Computed values

hafnium oxysulfide in P2<sub>1</sub>3, cubic by r²SCAN -> volume 15.2 Å³/atom
Ca<sub>4</sub>Al<sub>6</sub>O<sub>12</sub>S in I-43m, cubic by r²SCAN -> volume 16.0 Å³/atom
FeCo7 in Im-3m by r²SCAN -> volume 11.1 Å³/atom
V2Al3 in P4/m by r²SCAN -> volume 14.3 Å³/atom
Sr<sub>2</sub>H<sub>2</sub>Te in P-3m1, trigonal by optB86b-vdW -> volume 24.9 Å³/atom
LiMgGe in Pmmn, orthorhombic by r²SCAN -> volume 17.4 Å³/atom
Cr<sub>3</sub>GaC<sub>2</sub> in P6<sub>3</sub>/mmc, hexagonal by r²SCAN -> volume 10.9 Å³/atom
LiLa4GaO8 in Cmmm by HSE -> volume 13.1 Å³/atom
CdIn<sub>4</sub>As<sub>4</sub>Se in R3m, rhombohedral by r2SCAN+rVV10 -> volume 28.2 Å³/atom
C<sub>6</sub>Te<sub>2</sub>F<sub>12</sub> in P2<sub>1</sub>/c, monoclinic by r²SCAN -> volume 15.0 Å³/atom
La<sub>8</sub>Sn<sub>5</sub>Te in I-4, tetragonal by r²SCAN -> volume 33.8 Å³/atom
LT-TiPtGe by HSEsol -> volume 17.0 Å³/atom
YGaN<sub>2</sub> in Pmc2<sub>1</sub>, orthorhombic by HSE -> volume 14.4 Å³/atom
Ba<sub>2</sub>TiS<sub>4</sub> in Pnma, orthorhombic by r²SCAN -> volume 27.9 Å³/atom; vs measured: volume 27.27 Å³/atom (diffraction)
Sc<sub>3</sub>GaC in Pm-3m, cubic by r²SCAN -> volume 17.8 Å³/atom
AgHg<sub>2</sub>InTe<sub>4</sub> in I-42m, tetragonal by HSE06+D3 -> volume 32.9 Å³/atom
K<sub>2</sub>Pd<sub>3</sub>S<sub>4</sub> in Fddd, orthorhombic by r2SCAN+rVV10 -> volume 22.7 Å³/atom
Mn<sub>2</sub>VO<sub>5</sub> in Pnma, orthorhombic by r²SCAN -> volume 12.1 Å³/atom
ilmenite-type sodium metabismuthate by r²SCAN -> volume 14.3 Å³/atom; vs measured: volume 14.30 Å³/atom (diffraction)
PdTeBr<sub>2</sub> in P-1, triclinic by HSE06+D3 -> volume 26.2 Å³/atom
Cr3TiN4 in Pm-3m by r²SCAN -> volume 9.1 Å³/atom
zirconium triselenide in P2<sub>1</sub>/m, monoclinic by vdW-DF-cx -> volume 23.3 Å³/atom; vs measured: volume 23.89 Å³/atom (diffraction)
LaCrAsO<sub>6</sub> in Cc, monoclinic by r2SCAN+U -> volume 12.4 Å³/atom
PaSbO5 in C2/c by HSE -> volume 14.0 Å³/atom